DFT results

Formula & Symmetry & System & Theory & Remark & Result & expt. \\
\hline
Ta₆CN₂ & C2/m & +2.4% biaxial strain in the (001) plane, other dimensions held & DFT-r2SCAN & - & mean nearest-neighbour (NN) spacing 2.198 Å; shortest center-to-vertex distance in the Ta coordination polyhedron 2.197 Å; distance from Ta to its farthest first-shell neighbor 2.215 Å & - \\
NiVTe₄ & P2₁/m & +2.4% uniaxial strain along [010] & DFT-PBEsol & - & lattice parameter a 6.083 Å; b-axis length 3.669 Å; cell length c 12.85 Å; calculated density 7.181 g cm⁻³; mean nearest-neighbour (NN) spacing 2.563 Å; shortest center-to-vertex distance in the Te coordination polyhedron 2.531 Å & - \\
WReO6 & P4/mmm & at 4 GPa & DFT-PBEsol & - & V/N 13 Å^3/atom & - \\
ZrC & P6₃mc & - & DFT-PBEsol & - & harmonic average of the effective mass of holes over crystal directions 1.018 m_0 & - \\
Co₃NiCu₃In & P-6m2 & - & DFT-PBEsol & - & calculated density 9.394 g cm⁻³; mean nearest-neighbour (NN) spacing 2.489 Å; lattice parameter a 5.121 Å; cell length c 4.210 Å; mean distance d_avg of the 12 nearest atoms from the In site 2.588 Å & - \\
YTaO₄ & P-4m2 & - & RPBE & - & calculated min. direct gap 2.843 eV & YTaO4 (C2/c): band gap = 5.0 eV (transmittance) \\
alpha-CsCl & - & -0.75% biaxial strain in the (110) plane & DFT-PBEsol & - & calculated E_g 4.8 eV & unstrained CsCl (Pm-3m): band gap = 8.2 eV \\
Au₅Bi & R32 & - & PBE+D3 & - & electronic DOS in a window of about ±0.2 eV centered on the Fermi energy 0.243 states/eV per atom & - \\
ZrN & Fm-3m & on the lattice of NbN & revPBE & - & second-order elastic constant C44 125.8 GPa; ν (Hill average) 0.288; polycrystalline longitudinal sound velocity 8.959 km s⁻¹; speed of sound (shear waves, polycrystal) 4.885 km s⁻¹; Debye characteristic temperature from elastic data 731.4 K & unstrained ZrN (B1, Fm-3m): Debye temperature = 515 K (calorimetric, computed per mole of metal atoms, not per mole of all atoms, low-temperature specific heat); unstrained ZrN (Fm-3m): Poisson's ratio = 0.26; unstrained ZrN (rock salt, Fm-3m): C44 = 138 GPa \\
Ag₅PS₄Cl₂ & Amm2 & +1.12% shear strain between [001] and [100] & DFT-PBEsol & - & mean nearest-neighbour (NN) spacing 2.320 Å; shortest center-to-vertex distance in the P coordination polyhedron 2.075 Å; distance from P to its farthest first-shell neighbor 2.080 Å & - \\
defect chalcopyrite CdIn₂Te₄ & - & - & optB88-vdW & - & calculated min. direct gap 0.749 eV & smallest direct gap = 1.25 eV (293 K, unpolarized, optical absorption) \\
fluorite-type PtAl₂ & - & - & DFT-r2SCAN & - & compression modulus 142 GPa & - \\
Pb₂BiNbO₆ & P4/mmm & - & revTPSS & - & calculated E_g 0.0 eV & - \\
NbMo₅N₆ & C2/m & - & vdW-DF & - & electronic DOS in a window of about ±0.4 eV centered on the Fermi energy 0.452 states/eV per atom & - \\
Li₂TaNbO₆ & R-3 & - & PET-OMat-S (machine-learned potential) & - & Hill-averaged shear modulus G_H 96.00 GPa; E_VRH 234.2 GPa; second-order elastic constant C11 252.2 GPa; second-order elastic constant C12 47.42 GPa; second-order elastic constant C13 99.24 GPa; second-order elastic constant C33 267.3 GPa & - \\
Fe₂Pt₃PdNi₂ & Pmm2 & - & EAM (force field) & without LO-TO splitting & top zone-centre optical mode 251 cm-1 & - \\